First-principles data

At the PBE0@PBE level, SnHfO3 (R-3) (-4.5% biaxial strain in the (0001) plane, other dimensions held) shows a calculated Eg (direct) of 4.322 eV.

At the PBEsol0 level, LiScO2 (P3m1) (on the lattice of LiAlO2) shows a calculated Eg (direct) of 5.979 eV.

According to PBE0@PBE, MgGa2O4 (R3m) has a calculated Eg (direct) of 5.029 eV.

When In0.5Ga0.5N (alloy, wurtzite, P63mc) is measured, the band gap is 1.75 eV (film, 295 K, optical absorption). At the HSE06@PBE level, InGaN2 (P3m1) (uniaxial [11-20] strain of -0.5%) shows a calculated Eg (direct) of 1.343 eV.

According to DFT-PBE, In5P4As (Imm2) has a calculated Eg (direct) of 0.190 eV.

According to DFT-HSE06, LaAlH6 (R-3m) has a calculated Eg (direct) of 4.134 eV.

According to DFT-HSE06, GaAlPSb (Pmm2) (remark: doubtful: the step to a band edge, which was taken from another method's bands, may not hold here) has a calculated Eg (direct) of 1.073 eV.

According to GW (G0W0@PBE), cubic rubidium triiodoplumbate has a calculated Eg (direct) of 2.104 eV.

In experiments on PbTe (Fm-3m), the smallest direct gap is 0.32 eV (rocksalt, 300 K). According to PBE0, rock-salt lead monotelluride has a calculated Eg (direct) of 1.509 eV.

At the HSE06@PBE level, HfZrSi2O8 (I-4m2) (-4.5% biaxial strain in the (110) plane) shows a calculated Eg (direct) of 7.146 eV.

Experimentally, unstrained BaTiO3 (Pm-3m) has a band gap of 3.41 eV (thermal gap from high-temperature equilibrium conductivity (above 600 C), conductivity minimum vs PO2). According to GW (G0W0@LDA), cubic barium metatitanate (Pm-3m) (+1.2% (001) biaxial strain) has a calculated Eg (direct) of 3.183 eV.

At the DFT-PBE level, CaHfTa2O8 (P2) (-2.4% strain along [001], no Poisson relaxation) shows a calculated Eg (direct) of 4.133 eV.